Simulation summary

| compound | symmetry | case | theory | remark | net magnetic moment μ [μ_B/atom] | expt. |
|---|---|---|---|---|---|---|
| orthorhombic Ga2InCo6Cr3 | Immm | - | PBEsol | - | 0.76 | - |
| NiCN2 | Cmcm | - | r2SCAN | - | 0.00 | - |
| TiIrPtFe | Pmmm | - | r2SCAN | doubtful | 0.67 | - |
| hexagonal TiSTe | P-6m2 | at 3 GPa | r2SCAN | - | 0.03 | - |
| monoclinic CdCo2Sc | C2/m | - | r2SCAN+rVV10 | - | 0.42 | - |
| tetragonal AlNi2Pd | P4/mmm | -1.5% uniaxial strain along [001], other dimensions held | HISS | doubtful: it relaxed to a cell whose proportions differ from the given one's by over 8% | 0.23 | - |
| tetragonal CoCrTa2 | I4/mmm | - | PBEsol | - | 0.26 | - |
| Fe7Ni | Im-3m | - | HSEsol | - | 2.59 | - |
| orthorhombic manganese aluminum | Cmcm | - | PBEsol | - | 1.17 | - |
| K2MoBr6 | R-3 | - | HSE12s | - | 0.22 | - |
| VCo2 | Immm | - | PBEsol | - | 0.43 | - |
| orthorhombic V2WC3 | Amm2 | - | r2SCAN+rVV10 | - | 0.23 | - |
| MgCrO2 | P4/mmm | - | r2SCAN | not the ground state | 1.00 | - |
| tetragonal MnTa2 | I4/mcm | - | MS0 | - | 0.42 | - |
| cubic FeAlSr6O2 | Fm-3m | -0.5% uniaxial strain along [111] | HSE06 | - | 0.11 | - |
| VSnS2Te2 | P3m1 | - | HISS | - | 0.22 | - |
| cubic RuRb2Br6 | Fm-3m | - | PBEsol | - | 0.22 | - |
| cubic Ni4RuTa | F-43m | - | AM05 | - | 0.16 | - |
| cubic InFe | Pm-3m | - | SCAN | - | 1.24 | - |
| orthorhombic CuPtNd2 | Amm2 | - | PBEsol | - | 1.90 | - |
| MnTe | Cmc21 | - | r2SCANh | - | 0.00 | - |
| monoclinic Co2RuLa | C2/m | - | r2SCAN+rVV10 | - | 0.75 | - |
| trigonal MnTiBa2Se6 | P-3m1 | +1.5% biaxial strain in the (0001) plane | r2SCAN | not the ground state | 0.30 | - |
| rhombohedral Gd3MgO | R-3m | - | PBEsol | - | 0.00 | - |
| orthorhombic AgCo4 | Immm | - | PBEsol | - | 1.32 | - |
| rhombohedral Fe3Cd2Si | R-3m | +2.4% biaxial strain in the (0001) plane | HSE06 | - | 1.42 | - |
| Mo2SSe3 | C2/m | on the lattice of Zr2SSe3 | rVV10 | - | 0.37 | - |
| tetragonal FeNb5 | P4/mmm | - | r2SCAN | - | 0.10 | - |
| hexagonal CuCeGe | P6_3/mmc | +1.6% biaxial strain in the (0001) plane | PBEsol | - | 0.30 | unstrained CuCeGe (P63/mmc): saturation moment per atom = 0.4 μB (powder, 4.2 K, magnetization to 35 T extrapolated to zero field) |
| rhombohedral chromium silicon telluride | R-3 | +0.8% uniaxial strain along [1-100] | r2SCAN+D3(BJ) | - | 0.60 | unstrained CrSiTe3 (R-3): saturation moment per atom = 0.572 μB (single crystal, 2 K, SQUID magnetometry) |
| orthorhombic Pt6Fe2MnMg3 | Cmmm | - | BEEF-vdW | not the ground state | 0.94 | - |
| NaFeO3 | R-3 | - | LDA+U | - | 0.00 | - |